Comparing methods with experiment: band gap

nickeline (NiAs): calculated: DFT-HSE06 0.00 eV; LDA (VWN) 0.00 eV; DFT-r2SCAN 0.00 eV; RPBE+SOC 0.00 eV; DFT (LDA) 0.00 eV | lab: 0 eV (niccolite, metallic, no gap)
fluorite PrO2 (Fm-3m): calculated: PBEsol+U 0.00 eV; DFT (LDA) 0.00 eV; HSE03 0.00 eV; DFT-r2SCAN 0.00 eV; DFT-PBEsol 0.00 eV | lab: 2.0 eV (fluorite, powder, diffuse reflectance)
SrC6 (P63/mmc): calculated: r²SCAN+rVV10 0.00 eV; DFT-r2SCAN 0.00 eV | lab: 0 eV (a metal, no gap)
RbCuHfS3 (Cmcm): calculated: DFT-HSE06 1.66 eV; DFT-PBE 0.75 eV; DD-r²SCANH with spin-orbit coupling 1.91 eV; an optimally tuned hybrid with spin-orbit coupling 2.10 eV; DFT-r2SCAN 0.98 eV | lab: 1.7 eV (powder, diffuse reflectance)
LaLuO3 (Pnma): calculated: DFT-HSE06 6.36 eV; DFT-r2SCAN 4.65 eV; DFT-PBE 4.52 eV; ωB97X 11.41 eV; DFT (LDA) 4.11 eV | lab: 5.6 eV (optical gap, at an unstated temperature, on a single crystal)
PuPt3 (Pm-3m): calculated: DFT-PBE 0.00 eV; DFT-PBEsol 0.00 eV; DFT-HSE06 0.00 eV; LDA (VWN) 0.00 eV; DFT-r2SCAN 0.00 eV | lab: 0 eV (AuCu3 type, metallic, no gap)
CePtSi3 (I4mm): calculated: DFT-r2SCAN 0.00 eV | lab: 0 eV (BaNiSn3 type, a metal, no gap)
orthorhombic Ca3Mn2O7 (Cmc21): calculated: r²SCAN+U 1.58 eV; DFT-PBEsol 0.59 eV; DFT (LDA) 0.47 eV; DFT-HSE06 2.69 eV; DFT-r2SCAN 1.44 eV | lab: 1.29 eV (polycrystal, 295 K, diffuse reflectance)
vacancy-ordered double perovskite Cs2TiI6: calculated: mBJ 1.54 eV; DFT-r2SCAN 1.09 eV; optB88-vdW 0.82 eV; DFT-HSE06 1.79 eV; DFT-PBE 0.89 eV | lab: 1.02 eV (optical gap, powder, indirect optical onset)
HgO (Pnma): calculated: DFT-PBE 1.42 eV; DFT-HSE06 2.86 eV | lab: 2.15 eV (300 K); 2.19 eV (photoconductivity)
monoclinic ZnAs2: calculated: HSE12 1.17 eV; DFT (LDA) 0.21 eV; GW (G₀W₀@r²SCAN) 1.00 eV; DFT-HSE06 0.92 eV; DFT-PBE 0.23 eV | lab: 0.9 eV (298 K); 0.92 eV; 0.98 eV (300 K, exciton line in transmission plus binding energy); 1.05 eV (monoclinic, exciton optical spectroscopy)
SrIr2 (Fd-3m): calculated: SCAN 0.00 eV; DFT (LDA) 0.00 eV; DFT-PBEsol 0.00 eV; DFT-HSE06 0.00 eV; DFT-r2SCAN 0.00 eV | lab: 0 eV (Laves, a metal, no gap)
rock-salt CeS: calculated: DFT-PBEsol 0.00 eV; DFT-HSE06 0.00 eV; PBE+D3 0.00 eV; DFT (LDA) 0.00 eV; DFT-r2SCAN 0.00 eV | lab: 0 eV (cubic, metallic, no gap)
TeO2 (P41212): calculated: DD-r²SCANH with spin-orbit coupling 5.47 eV; r²SCAN+rVV10 3.77 eV; DFT-r2SCAN 3.80 eV; DFT-HSE06 4.62 eV; G0W0 with spin-orbit coupling 5.16 eV | lab: 3.69 eV (optical gap, from a Tauc plot for an indirect gap, at room temperature, by diffuse reflectance, on a powder)
Zn2In2S5 (P63mc): calculated: DD-r²SCANH with spin-orbit coupling 1.06 eV; r²SCAN+D3(BJ) 0.43 eV; DFT-HSE06 0.86 eV; PBE+D3(BJ) 0.18 eV; r²SCAN+rVV10 0.38 eV | lab: 2.5 eV (optical gap, hexagonal, 300 K, from fundamental absorption edge); 2.61 eV (powder, diffuse reflectance)
chalcopyrite ZnGeP2 (I-42d): calculated: DFT-PBE 1.14 eV; DFT-r2SCAN 1.43 eV; mBJ 1.88 eV; PBE0 2.58 eV; GW (G₀W₀@r²SCAN) 1.94 eV | lab: 2.2 eV (chalcopyrite, 0 K, direct); 2.0 eV (single crystal, absorption edge and electroreflectance); 2.1 eV (single crystal, 300 K); 2.05 eV (experimental pseudodirect gap quoted from Landolt-Börnstein)